First-principles data

hexagonal CuNbS2 (P6_3/mmc) by HSE06 -> calculated E_g^dir 1.38 eV, calculated band gap with SOC 0.43 eV
rhombohedral BiInSe3 (R3m) by HSE06 -> calculated E_g^dir 1.09 eV, calculated band gap with SOC 0.50 eV [experimental value: BiInSe3 (alloy, R-3m): band gap = 0.85 eV (film, optical)]
double perovskite strontium zinc tungstate (P2_1/c) by HSE06 -> calculated E_g^dir 4.79 eV
triclinic Ba4BiAu7F32 (P1) by HSE06 -> calculated E_g^dir 4.17 eV, calculated band gap with SOC 4.24 eV
orthorhombic BiAsSe3 (Pnma) by HSE06+D3 -> calculated E_g^dir 1.20 eV, calculated band gap with SOC 0.84 eV, volumetric mass density 7.00 g cm⁻³, formation energy ΔE_cp relative to the most competing phases 25 meV atom⁻¹
Sc3InS6 (R3) by HSE06 -> calculated E_g^dir 2.83 eV, calculated band gap with SOC 2.37 eV
tetragonal KNa2BN2 (I4/mmm) by HSE06 -> calculated E_g^dir 3.49 eV
tetragonal Ag6GeO4(SO4) (I4_1/amd) by HSE06 -> calculated E_g^dir 0.79 eV
orthorhombic Rb2Mn3S4 (Ibam) by HSE06 -> calculated E_g^dir 3.56 eV
monoclinic SbSe2 (C2/m) by HSE06 -> calculated E_g^dir 1.13 eV, calculated band gap with SOC 1.04 eV
tetragonal Mg2GeSiP4 (I-4) by HSE06 -> calculated E_g^dir 2.10 eV, calculated band gap with SOC 2.10 eV
trigonal Ge2Sb2Se5 (P-3m1) by HSE06 -> calculated E_g^dir 0.47 eV, calculated band gap with SOC 0.39 eV
monoclinic Rb2AsS3 (C2/m) by HSE06 -> calculated E_g^dir 2.95 eV, calculated band gap with SOC 2.89 eV
orthorhombic Na2LiAlP2 (Cmce) by HSE06 -> calculated E_g^dir 2.66 eV
YCr(BO3)2 (R-3) by r²SCAN+U -> calculated E_g^dir 3.51 eV, calculated band gap with SOC 3.35 eV
ZnGeO3 (C2/c) by HSE06 -> calculated E_g^dir 4.03 eV
orthorhombic Cs2GeTe4 (Pnma) by HSE06 -> calculated E_g^dir 1.03 eV, calculated band gap with SOC 0.93 eV
rhombohedral magnesium hafnate (R3c) by HSE06 -> calculated E_g^dir 7.00 eV, calculated band gap with SOC 6.96 eV
tetragonal CuInSiTe4 (I-4) by HSE06 -> calculated E_g^dir 1.88 eV, calculated band gap with SOC 1.51 eV
monoclinic Cd2Si2As3P (C2) by HSE06 -> calculated E_g^dir 1.72 eV
Ba2(O2)F2 (C2/m) by HSE06 -> calculated E_g^dir 5.03 eV, calculated band gap with SOC 5.02 eV
cubic Ba4SiAs4 (P-43n) by HSE06 -> calculated E_g^dir 1.61 eV
Ba3Ga2O6 (P21/c) by HSE06 -> calculated E_g^dir 4.83 eV
tetragonal HgBeS2 (I-42d) by HSE06 -> calculated E_g^dir 2.53 eV, calculated band gap with SOC 2.52 eV